Simulation summary

Q: What does DFT (LDA) give for the Mg-Au-Sn compound Mg<sub>4</sub>AuSn in R-3m?
A: The density of states within about 0.4 eV of the Fermi level is 0.378 states/eV per atom.

Q: What does MS1 give for aluminum incorporated on the platinum sublattice (site 2 of 2) in Rh-Pt-Cu compound RhPt<sub>4</sub>Cu<sub>7</sub> in P-3m1 (x_Al = 25%)?
A: The density of states within about 0.4 eV of the Fermi level is 0.568 states/eV per atom.

Task: estimate the HISS result for gallium incorporated on the aluminum sublattice (14-fold site) in Pt-Ni-Al compound PtNi<sub>2</sub>Al<sub>3</sub> in P4/mmm (substituted fraction x = 1/12).
Answer: density of states within about 0.4 eV of the Fermi level 0.281 states/eV per atom

Q: What does DFT-r2SCAN give for palladium incorporated on the silver sublattice in Ru-Ir-Ag compound Ru<sub>6</sub>IrAg in P4/mmm (substituted fraction x = 1/4)?
A: The density of states within about 0.4 eV of the Fermi level is 1.111 states/eV per atom.

Task: estimate the vdW-DF-cx result for platinum incorporated on the rhodium sublattice in Hf-Rh-In compound Hf<sub>3</sub>Rh<sub>2</sub>In<sub>3</sub> in P-62m (substituted fraction x = 1/6) (remark: doubtful).
Answer: density of states within about 0.4 eV of the Fermi level 0.481 states/eV per atom

Task: estimate the HISS result for Ca2MgPd3As4 in P-4m2.
Answer: density of states within about 0.4 eV of the Fermi level 0.283 states/eV per atom

Q: What does DFT-PBEsol give for tellurium incorporated on the selenium sublattice in titanium selenide (Ti<sub>5</sub>Se<sub>4</sub>) in I4/m (substituted fraction x = 1/12)?
A: The density of states within about 0.4 eV of the Fermi level is 0.748 states/eV per atom.

Q: What does DFT (LDA) give for a neutral native strontium interstitial in Sr-Ga compound SrGa<sub>6</sub> in P4/mmm (supercell of 28 atoms)?
A: The density of states within about 0.4 eV of the Fermi level is 0.287 states/eV per atom.

Q: What does DFT (LDA) give for magnesium ruthenium arsenide (MgRuAs) in Pnma?
A: The density of states within about 0.4 eV of the Fermi level is 0.452 states/eV per atom.

Q: What does LDA (VWN) give for vanadium incorporated on the copper sublattice (site 2 of 2) in AsCu<sub>3</sub>Se<sub>4</sub> in I-42m (x_V = 16.7%)?
A: The density of states within about 0.4 eV of the Fermi level is 0.353 states/eV per atom.

Q: What does MVS give for DyCo2Si2 in I4/mmm?
A: The density of states within about 0.4 eV of the Fermi level is 0.754 states/eV per atom, the spin polarisation near the Fermi level is -14.53 % and the largest spin moment on one atom is 5.053 μB.

Task: estimate the DFT-PBEsol result for L12 GeMn<sub>3</sub>.
Answer: density of states within about 0.4 eV of the Fermi level 1.183 states/eV per atom, spin polarisation near the Fermi level 48.82 % and largest spin moment on one atom 1.695 μB
Experimentally, it has an ordered moment of 0.87 μB (powder, for Mn, saturation magnetisation per Mn).

Q: What does DFT-r2SCAN give for a neutral lanthanum-site vacancy (12-fold site) in lanthanum aluminum germanide (La<sub>2</sub>Al<sub>2</sub>Ge) in Cmcm (supercell of 30 atoms)?
A: The density of states within about 0.4 eV of the Fermi level is 0.587 states/eV per atom.

Task: estimate the DFT-r2SCAN result for molybdenum copper selenide (MoCu<sub>3</sub>Se<sub>4</sub>) in P-43m.
Answer: density of states within about 0.4 eV of the Fermi level 0.723 states/eV per atom

Q: What does DFT-HSE06 give for As<sub>3</sub>B<sub>2</sub>In<sub>2</sub>Sb in Cm?
A: The density of states within about 0.4 eV of the Fermi level is 0.101 states/eV per atom.

Q: What does r2SCAN+SOC give for tantalum tungsten aluminum carbide (Ta<sub>5</sub>WAl<sub>2</sub>C<sub>4</sub>) in P-3m1?
A: The density of states within about 0.4 eV of the Fermi level is 0.301 states/eV per atom.

Q: What does r2SCAN+SOC give for Sn substituting for Si in ScPdSi in Pnma (1 in 8)?
A: The density of states within about 0.4 eV of the Fermi level is 0.471 states/eV per atom.

Task: estimate the DFT-r2SCAN result for silicon incorporated on the arsenic sublattice (next to 1 Al and 3 Ga) in Al<sub>4</sub>As<sub>3</sub>Ga<sub>2</sub>N<sub>3</sub> in P3m1 (substituted fraction x = 1/9).
Answer: density of states within about 0.4 eV of the Fermi level 0.093 states/eV per atom

Task: estimate the DFT-r2SCAN result for a neutral vanadium-site vacancy (14-fold site) in V-Ni compound V<sub>8</sub>Ni in I4/mmm (supercell of 27 atoms).
Answer: density of states within about 0.4 eV of the Fermi level 1.131 states/eV per atom

Q: What does rev-vdW-DF2 give for tantalum molybdenum selenide (TaMo<sub>4</sub>Se<sub>10</sub>) in P1?
A: The density of states within about 0.4 eV of the Fermi level is 0.358 states/eV per atom.

Q: What does DFT-PBEsol give for yttrium ruthenium cobalt silicide (Y<sub>2</sub>Ru<sub>3</sub>CoSi<sub>4</sub>) in P-4m2?
A: The density of states within about 0.4 eV of the Fermi level is 0.491 states/eV per atom.

Task: estimate the SCAN+rVV10 result for silver incorporated on the nickel sublattice (site 1 of 4) in Fe-Ni compound FeNi<sub>7</sub> in P-6m2 (x_Ag = 3.57%) (remark: doubtful: differences from other cells or methods may come from unequal k-meshes, smearings or other settings).
Answer: density of states within about 0.4 eV of the Fermi level 1.033 states/eV per atom, spin polarisation near the Fermi level -73.34 % and net spin moment of the cell 31.2 μB

Task: estimate the r2SCAN+D3(BJ)+SOC result for a neutral molybdenum-site vacancy in V-Mo compound V<sub>3</sub>Mo in Fm-3m (supercell of 32 atoms).
Answer: density of states within about 0.4 eV of the Fermi level 1.284 states/eV per atom

Q: What does DFT-HSE06 give for a neutral yttrium-site vacancy (next to 3 Ga, 12 Rh and 1 Y) in Y-Rh-Ga compound Y<sub>3</sub>Rh<sub>8</sub>Ga in Cm (supercell of 36 atoms)?
A: The density of states within about 0.4 eV of the Fermi level is 0.589 states/eV per atom.